Calculated properties

InVO3 in R3c, -2.4% uniaxial strain along [0001] | LAK | magnetic moment 0.40 μB/atom
CdZnO2 in P-4m2 | DFT-LDA | volume 13.2 Å³/atom
Pb3C2Ge in P3m1, +1.5% biaxial strain in the (0001) plane | DFT (PBE) | lattice constant a 4.045 Å | lattice constant c 10.21 Å | density 8.239 g/cm³ | mean distance to the nearest neighbour 2.404 Å | shortest distance from C to its first shell of neighbours 2.295 Å | longest distance from C to its first shell of neighbours 2.439 Å
B₂NP in P6̄m2, No. 187 | PET-OMat-S (machine-learned potential) (remark: doubtful: it includes the strain energy of another functional's geometry) | formation energy 0.13 eV/atom
CuPt-type In₀.₅Al₀.₅P, biaxial ε_∥ = -1.5%, (0001) plane | DFT-LDA | energy relative to the unstrained cell 5.339 meV/atom | mean in-plane stress, positive in tension -2.565 GPa
ordered IrGe₀.₅Si₀.₅ in Pmn2₁, No. 31 | DFT (PBE) | density of states within about 0.2 eV of the Fermi level 0.507 states/eV per atom
CoGaAl in F-43m | DFT (PBE) | volume 15.2 Å³/atom
Eu₆CdIn in P6̄m2, No. 187 | PET-OMat-S (machine-learned potential) (remark: without LO-TO splitting) | highest zone-center phonon 96 cm-1
In₅Al₂N₇ in R3̄m, No. 166 | PET-MAD-S 1.6 (machine-learned potential) | volume 11.4 Å³/atom
VReS₄ in P6̄m2, No. 187 | PBE+D3(BJ) | volume 16.2 Å³/atom
B1 BaTe | HSE06 hybrid DFT | computed smallest direct gap 2.560 eV
ordered Hf₀.₅Zr₀.₅O₂ in Cmmm, No. 65, [100]–[010] shear strain: +6.75% | GW (G0W0 from PBE) | computed band gap 5.13 eV
ScCuOTe in Pmm2, No. 25, (001) biaxial strain, ε_∥ = +3%, ε_⊥ = 0 | SevenNet-l3i5 (machine-learned potential) (remark: without LO-TO splitting) | highest zone-center phonon 250 cm-1
KLi₇Mn₂O₆ in C2/m, No. 12 | PBE+U | largest spin moment on one atom 4.450 μB
NbW₂ in Fmmm, No. 69, biaxial ε_∥ = +0.8%, (001) plane | DFT (PBE) | density of states within about 0.2 eV of the Fermi level 0.464 states/eV per atom | mean Fermi velocity 7.680 10⁵ m/s | energy relative to the unstrained cell 2.555 meV/atom | mean in-plane stress, positive in tension 3.062 GPa
FeN in I4/mmm, No. 139 | DFT (PBEsol) | magnetic moment 0.00 μB/atom
HgZn2PAs in P4mm | PET-OMat-S (machine-learned potential) | lowest optical phonon at the zone centre (negative if imaginary) -30.14 cm⁻¹
HfTiN2 in C2/m, +0.8% biaxial strain in the (001) plane | DFT (PBE) | density of states within about 0.2 eV of the Fermi level 0.425 states/eV per atom | energy relative to the unstrained cell 2.234 meV/atom | mean in-plane stress, positive in tension 4.168 GPa
SnSi₄CGe₄ in Cm, No. 8 | DFT (PBEsol) | volume 19.8 Å³/atom
CdGeSb₂Se₅ in P3m1, No. 156, biaxial ε_∥ = -1%, (0001) plane | HSE06@PBE (remark: doubtful: the step to a band edge, which was taken from another method's bands, may not hold here) | computed band gap 0.55 eV
TiSn2S6, sheet, +2.25% biaxial strain in its plane | DFT (PBEsol) | ionization potential 6.61 eV
Pb₆Se₅Te in P6̄m2, No. 187 | r2SCAN meta-GGA | volume 37.1 Å³/atom
SiO₂ in C2, No. 5, -2% uniaxial deformation along [010] | PBE+D3(BJ) | hole mass (harmonic mean over directions) 4.591 m_e
willemite-II Si₃N₄ in I4̄3d, No. 220, under 6 GPa | DFT (PBEsol) | volume 9.4 Å³/atom [experimental value: Si3N4 (P63/m) at ambient pressure: volume 10.40 Å³/atom (295 K, diffraction)]
In₂NAs in R3m, No. 160 | DFT-LDA (remark: without LO-TO splitting) | highest zone-center phonon 483 cm-1
WHfSe₂Te₂ in P6̄m2, No. 187 | PBE+D3(BJ) | formation energy -0.49 eV/atom
Ru₂B₃ in P6₃/mmc, No. 194, biaxial ε_∥ = +1%, (101̄0) plane | DFT-LDA | volume 9.2 Å³/atom [experimental value: unstrained Ru2B3 (P63/mmc): volume 9.36 Å³/atom (diffraction)]
YLuSi₂O₇ in C2, No. 5 | LAK | hole mass (harmonic mean over directions) 2.598 m_e
SnGe₂SiO₈ in P2/m, No. 10, (001) biaxial strain, ε_∥ = +1%, ε_⊥ = 0 | rigid-ion Morse (force field) | energy relative to the unstrained cell 3.678 meV/atom | mean in-plane stress, positive in tension 5.915 GPa
In3GaTe2Se2 in P3m1, +1.6% uniaxial strain along [11-20] | PBE+D3(BJ) | energy relative to the unstrained cell 1.235 meV/atom | uniaxial stress, positive in tension 0.786 GPa
VGeSi in Fdd2, +1.5% uniaxial strain along [100], other dimensions held | LDA (VWN) | density of states within about 0.2 eV of the Fermi level 0.644 states/eV per atom
TlGaTe₂ in I4/mcm, No. 140 | DFT (PBEsol) | lowest optical phonon at the zone centre (negative if imaginary) 23.98 cm⁻¹